Calculated properties

| Crystal | Symmetry | Case | Method | Remark | Result | measured |
|---|---|---|---|---|---|---|
| SiO2 | Cc | (010) surface, 4.4 Å film | DFT-PBE | - | theoretical smallest direct gap 5.382 eV | bulk SiO2 (P42/mnm): optical gap = 8.75 eV (single crystal, 290 K, optical absorption threshold) |
| orthorhombic InGa2As3 | Cmc21, #36 | - | PET-OMat-S (machine-learned potential) | - | formation energy -0.28 eV/atom | - |
| RuPt | P-6m2 | (11-20) surface, 6.9 Å film | DFT-r2SCAN | - | surface energy 2.46 J/m2 | - |
| rhombohedral Ga6BiPO14 | R3m, #160 | - | WC | doubtful: it includes the strain energy of another functional's geometry | formation energy -1.66 eV/atom | - |
| TiTaSi2 | P-6m2 | (11-20) surface, 5.8 Å film | DFT-PBE | doubtful: it includes the strain energy of another functional's geometry | surface energy 1.99 J/m2 | - |
| tetragonal hafnium germanate | I41/a, #88 | F-for-O substitution, site fraction 1/16 | DFT-r2SCAN | doubtful: it includes the strain energy of another functional's geometry | substitution energy 1.77 eV | - |
| orthorhombic Co2Cu3 | Immm, #71 | (001) slab, thickness t = 12.2 Å | MEAM (force field) | - | surface energy 1.49 J/m2 | - |
| rock-salt strontium monoxide | - | (110) slab, thickness t = 3.6 Å | DFT-r2SCAN | doubtful: it includes the strain energy of another functional's geometry | surface energy 1.06 J/m2 | - |
| monoclinic ordered Hf0.6Zr0.4S2 | C2/m, #12 | 2D form, thickness of 2 layers | PBE+D3(BJ) | - | electron affinity 5.31 eV | - |
| 3C-SiC | F-43m | (110) surface, 7.7 Å film, hydrogen-capped | PBE+D3(BJ) | - | ionization energy 5.11 eV | - |
| HfMoN2 | P-6m2 | - | DFT-PBE | - | formation energy -0.90 eV/atom | - |
| orthorhombic ordered W0.75Mo0.25 | Cmmm, #65 | - | DFT-r2SCAN | - | formation energy 0.01 eV/atom | - |
| monoclinic In3Ga3As5Sb | Pm, #6 | - | DFT-PBE | - | volume 27.7 Å³/atom | - |
| ThCr2Si2-type BaZn2P2 | - | (100) slab, thickness t = 7.9 Å | PET-OMat-S (machine-learned potential) | - | surface energy 0.67 J/m2 | - |
| thallium indium sulfide-III | - | (11-20) slab, thickness t = 7.7 Å | DFT (LDA) | - | ionization energy 5.50 eV | - |
| monoclinic Te8Se | C2, #5 | (100) slab, thickness t = 7.4 Å | DFT (LDA) | - | ionization energy 5.09 eV | - |
| wurtzite AlP | P63mc | (10-10) surface, 10.0 Å film | HSE06@PBE | - | electron affinity 3.54 eV | - |
| rutile nickelous fluoride | - | Cr-for-Ni substitution, site fraction 1/8 | BLYP | not the ground state | net spin moment of the cell 16 μB; largest spin moment on one atom 2.768 μB | - |
| cubic PaSO | F-43m, #216 | As-for-S substitution, site fraction 1/8 | DFT-PBEsol | - | substitution energy 2.19 eV | - |
| WC-type niobium(III) nitride | P-6m2, #187 | (11-20) slab, thickness t = 10.3 Å | DFT-PBE | - | work function 4.07 eV | NbN (phase not stated): work function = 3.92 eV |
| Sb4Te5Se | P1 | neutral H interstitial, 30-atom cell | DFT-PBEsol | - | largest shift of a host atom 0.253 Å | - |
| monoclinic Si4C3Ge | Pm, #6 | Ga-for-Si substitution (next to 4 C), site fraction 1/16 | PW91 | doubtful: it includes the strain energy of another functional's geometry | substitution energy -0.67 eV | - |
| SnS2 | I-42d | (110) surface, 13.6 Å film | DFT-r2SCAN | - | mean distance to the nearest neighbour 2.368 Å; distance between the film's outermost nuclei 14.07 Å; shortest distance between two atoms 2.208 Å | - |
| rhombohedral ordered In0.8Al0.2P | R3m, #160 | Zn-for-In substitution (site 2 of 4), 8.33% Zn doping | DFT-PBE | - | lattice constant a 4.123 Å; lattice constant c 50.47 Å; mean distance from the doped site to its 4 nearest neighbours 2.399 Å; change in volume per atom -1.914 % | - |